PBE run on Hg5CdS6 (space group Pm) finished: shortest center-to-vertex distance in the Hg coordination polyhedron = 2.591 Å, maximum distance from Hg to its first-shell neighbors = 2.597 Å
PBE run on ordered In0.5Ga0.5As0.5Sb0.5 (space group R3m), +1% equibiaxial strain in (0001) finished: mean atomic volume = 30.8 Å³ per atom
r²SCAN+D4 run on ordered In0.5Ga0.5N (space group P-4m2) finished: mean atomic volume = 13.2 Å³ per atom
revTPSS run on VMoNb2S8 (space group Pm) finished: near-Fermi-level density of states (DOS, window half-width ≈ 0.4 eV) = 0.643 states/eV per atom
PBEsol run on Nb2CN (space group P4/mmm) (remark: without LO-TO splitting) finished: maximum zone-center phonon frequency (no LO-TO splitting) = 556 cm⁻¹
PBE run on SiZrO4 (space group R-3m) finished: computed E_gap = 1.51 eV [experiment: SiZrO4 (amorphous): band gap 6.0 eV]
PBEsol run on RuTiBa2O6 (space group P4/mmm), -1% equibiaxial strain in (001) finished: near-Fermi-level density of states (DOS, window half-width ≈ 0.2 eV) = 0.369 states/eV per atom, spin polarization ratio near the Fermi energy = 11.06 %, energy relative to the unstrained structure = 3.317 meV per atom, average of the two in-plane principal stresses (tension taken as positive) = -3.841 GPa
PBEsol run on SnTiBa2O6 (space group Pmm2) finished: mean atomic volume = 13.5 Å³ per atom
PET-OMAD-S (machine-learned potential) run on PbHgO3 (space group R32), +2% equibiaxial strain in (0001) finished: energy relative to the unstrained structure = 7.832 meV per atom, average of the two in-plane principal stresses (tension taken as positive) = 4.316 GPa
PBE run on ScY2NaS4 (space group C2/m), +1.5% axial strain in the [010] direction finished: mean atomic volume = 20.7 Å³ per atom
PBEsol run on WTaTi2N4 (space group P3m1), +1.5% equibiaxial strain in (0001) finished: out-of-plane strain ε⊥ for the (0001) orientation = -0.489 %
PBE run on TiO2 (space group P3_121) finished: mean atomic volume = 20.2 Å³ per atom [experiment: TiO2 (P42/mnm): volume 10.41 Å³/atom (diffraction)]
PET-OMat-S (machine-learned potential) run on Ni5PtSi3 (space group Amm2) (remark: doubtful: it relaxed to a cell whose proportions differ from the given one's by over 8%; without LO-TO splitting) finished: maximum zone-center phonon frequency (no LO-TO splitting) = 426 cm⁻¹
PBE run on SnCdAg2 (space group P3m1), +3% equibiaxial strain in (10-10), other strain components zero finished: mean distance to the closest neighbouring atom = 2.991 Å, shortest center-to-vertex distance in the Sn coordination polyhedron = 3.130 Å, maximum distance from Sn to its first-shell neighbors = 3.499 Å
PET-OMAD-S+D3(BJ) (machine-learned potential) run on ScCu2InO4 (space group C2/m), -0.75% uniaxial strain along [001] finished: mean atomic volume = 12.8 Å³ per atom
PBE run on NiMn3Si2 (space group Pmc2_1) finished: mean atomic volume = 11.5 Å³ per atom
LDA run on SnMgAs2 (space group P3m1) finished: near-Fermi-level density of states (DOS, window half-width ≈ 0.2 eV) = 0.090 states/eV per atom
rSCAN run on ZnCl2, sheet finished: electron affinity (EA) = 2.89 eV
PBE run on GeSi2N4 (space group Pm) finished: computed E_gap = 3.82 eV
optB88-vdW run on WTaS2Se2 (space group P-6m2) finished: near-Fermi-level density of states (DOS, window half-width ≈ 0.2 eV) = 0.448 states/eV per atom
PBEsol run on Nb2ZrPb3O9 (space group Cm) (remark: without LO-TO splitting) finished: maximum zone-center phonon frequency (no LO-TO splitting) = 705 cm⁻¹
PET-MAD-S 1.6 (machine-learned potential) run on GaSc6N7 (space group Immm), +1% equibiaxial strain in (100), other strain components zero finished: energy relative to the unstrained structure = 3.443 meV per atom, average of the two in-plane principal stresses (tension taken as positive) = 4.880 GPa
PBEsol run on InGaPAs (space group Cm) finished: unit cell dimension a = 13.51 Å, cell length b = 4.064 Å, c-axis lattice parameter = 11.55 Å, D_calc = 5.044 g/cm3, mean distance to the closest neighbouring atom = 2.436 Å, ∠(a, c) of the conventional cell = 115.3 deg
WC run on In4Sb3I3 (space group P2/m), -2.25% equibiaxial strain in (001), other strain components zero finished: density of states at the Fermi level = 0.335 states/eV per atom, energy relative to the unstrained structure = 5.963 meV per atom, average of the two in-plane principal stresses (tension taken as positive) = -1.446 GPa